Compound  Symmetry  System  Functional  Remark  Volume [Å³ per atom]  expt.
Sc6In2N  Fm-3m  -  r2SCAN-L  -  20  -
monoclinic C24Cl16N2  P2_1/c  -  r2SCAN+rVV10  -  17  -
orthorhombic Be8Ta3Ti  Fmmm  -  HSE  -  11  -
alpha-CF4  C2/c  at 8 GPa  MACE-MPA-0+D3(BJ) (machine-learned potential)  -  11  CF4 (C2/c) at ambient pressure: volume = 13.32 Å³/atom (diffraction)
monoclinic NbCo3NiAg  Cm  Cm order with 42% unlike pairs  r²SCAN  doubtful  13  -
cubic silicon tetrachloride (SiCl4)  I-43m  at 0.5 GPa  HSE06+D3  -  33  -
monoclinic Lu6CN2  C2/m  -  MACE-MPA-0 (machine-learned potential)  -  19  -
monoclinic KTi2NbO6  C2/m  -  GGA-PBEsol  -  13  -
tetragonal CsAu2P  I4_1/amd  -  MACE-MPA-0 (machine-learned potential)  -  37  -
AgInTe2  Pna21  -  SevenNet-l3i5 (machine-learned potential)  -  35  AgInTe2 (I-42d): volume = 33.02 Å³/atom (diffraction)
ScTi2CrO6  R3  -  r²SCAN  doubtful  11  -
C8H26Al2N4  P-1  -  rVV10  -  8  -
orthorhombic Hf3Pt2NiSi3  Imm2  -  PET-OMat-S (machine-learned potential)  -  18  -
orthorhombic Sr3SnTe4  Pmm2  +2% uniaxial strain along [001]  r²SCAN  -  37  -
cubic Cs2KYBr6  Fm-3m  -  GGA-PBEsol  -  39  -
trigonal Rh3NiGa2  P-3m1  -3% uniaxial strain along [1-100]  r²SCAN  -  13  -
cubic copper (Cu)  Im-3m  at 2 GPa  MS2  -  11  Cu (Fm-3m) at ambient pressure: volume = 11.60 Å³/atom (diffraction)
monoclinic Pt3SSe3Te2  Cm  +2% biaxial strain in the (001) plane  GGA-PBEsol  -  21  -
ε-cobalt  P4_132  -1.2% biaxial strain in the (001) plane  MACE-MPA-0 (machine-learned potential)  -  11  unstrained Co (Fm-3m): volume = 11.17 Å³/atom (diffraction)
tetragonal Au2AgSb  P4/mmm  -  BLYP  -  22  -
triclinic BaSrH2Br4  P1  P1 order with 67% unlike pairs  PET-OMat-S (machine-learned potential)  -  30  -
L12 yttrium trialuminide  Pm-3m  -  GGA-PBEsol  -  19  -
monoclinic C18H10Br2N2O4  P2_1/c  -  r2SCAN+D3(BJ)  -  10  volume = 11.17 Å³/atom (298 K, diffraction)
cubic cadmium oxide (CdO)  Fm-3m  +1% biaxial strain in the (110) plane  PET-MAD-S 1.6 (machine-learned potential)  -  13  unstrained CdO (Fm-3m): volume = 12.94 Å³/atom (diffraction)
rhombohedral La2NiVO6  R-3  -  r²SCAN  not the ground state  12  -
tetragonal AgHg2GaS4  I-42m  -  LDA  -  23  -
orthorhombic carbon diselenide (CSe2)  Cmce  at 3 GPa  HSE06+D3  -  24  -
CuMoFe2Pt4  P4/mmm  -0.75% biaxial strain in the (001) plane  GGA-PBEsol  -  14  -
orthorhombic CuAu5In2  Pmm2  -1% biaxial strain in the (010) plane  r²SCAN  -  18  -
trigonal Al3NiPt  P3m1  -  LDA  -  14  -
monoclinic Pb3SnSe4  C2/m  at 3 GPa  r²SCAN  -  27  -
CrIrGa  P3m1  -  MACE-MPA-0 (machine-learned potential)  -  14  -